DFT results

compound, symmetry, system, theory, remark, result, experiment
Sc3Al2InN6, Pmm2, -, vdW-DF2, -, effective mass of electrons 0.46 m0, -
In4Al2P3As3, P3m1, -, SevenNet-l3i5 (machine-learned potential), -, formation energy -0.31 eV atom⁻¹, -
Li₄Ag₂ZnGe, R3m, under uniaxial strain of +1.5% in the [0001] direction, SevenNet-0 (machine-learned potential), -, strain energy E_s 0.650 meV atom⁻¹; uniaxial stress (tension positive) 0.847 GPa, -
MgSnO₂, Imma, Imm2 atomic arrangement, DFT-PBE, -, energy relative to the Imma ordering -0.002 meV atom⁻¹, -
ordered Sn₀.₁Si₀.₉, I4̄m2, -, DFT (LDA), -, volume 21.1 Å³ per atom, -
CaCdZn4O6, Cm, -, DFT-PBE, doubtful, m_h* (harmonic average over directions) 0.654 m0, -
Sr2NiMoO6, I4/m, +1% uniaxial strain along [100], r²SCAN+rVV10, -, maximum atom-resolved spin moment 1.673 μB, "unstrained Sr2NiMoO6 (I4/m): ordered moment 1.92 μB (for Ni, 2 K, neutron powder diffraction)"
Sr₂HfZrO₆, I4/m, -1% biaxial strain parallel to (110), MACE-MPA-0+D3(BJ) (machine-learned potential), -, strain energy E_s 3.279 meV atom⁻¹; mean in-plane normal stress in the tension-positive convention -3.842 GPa, -